Computed values

Al12WTa3 in Immm, No. 71 ((001) plane strained biaxially by +3%) was studied in DFT-r2SCAN, where its volume equals 16 Å³ per atom.
Within DFT (LDA), InKSe2 in I-42d, No. 122 (remark: doubtful: it relaxed to a cell whose proportions differ from the given one's by over 8%) is found to have a volume of 30 Å³ per atom. As measured, InKSe2 (C2/c) has a volume of 31.17 Å³/atom (diffraction).
Within DFT-r2SCAN, Ti2Pb2O5 in Pmmm, No. 47 is found to have a volume of 14 Å³ per atom.
GaLiK2F6 in Fm-3m, No. 225 (at 7.5 GPa) was studied in DFT-HSE06, where its volume equals 11 Å³ per atom.
HNiOF in R3m (spins parallel) was studied in DFT-r2SCAN, where its volume equals 10 Å³ per atom.
Within DFT-r2SCAN, CsCl-type FeCo is found to have a volume of 11 Å³ per atom. In experiments on FeCo (Pm-3m), the volume is 11.66 Å³/atom (diffraction).
Mo2Si3 in P-4c2 was studied in DFT-PBEsol, where its volume equals 15 Å³ per atom.
Pt3Ti2S3Se7 in P3m1, No. 156 was studied in r2SCAN+D3(BJ), where its volume equals 21 Å³ per atom.
Within DFT-PBEsol, ScAgSe2 in P-3m1 (+2.25% biaxial strain in the (10-10) plane) is found to have a volume of 21 Å³ per atom.
calcium thioaluminate in I422, No. 97 was studied in DFT-PBEsol, where its volume equals 21 Å³ per atom.
Within DFT-HSE06, ReNb8 in I4/mmm, No. 139 is found to have a volume of 17 Å³ per atom.
Within DFT-r2SCAN, Hg2SnMg2S5 in R3m, No. 160 (at 12 GPa) is found to have a volume of 18 Å³ per atom.
PtHfCa4O8 in P2/m, No. 10 was studied in DFT-PBEsol, where its volume equals 13 Å³ per atom.
Y4AsSb2Se in Cmmm, No. 65 was studied in DFT-r2SCAN, where its volume equals 27 Å³ per atom.
GaInPAs in Pmm2 (at 1 GPa) was studied in PET-OMat-S (machine-learned potential), where its volume equals 25 Å³ per atom.
Within HSE06+D3, Te2Se in R3m, No. 160 is found to have a volume of 31 Å³ per atom.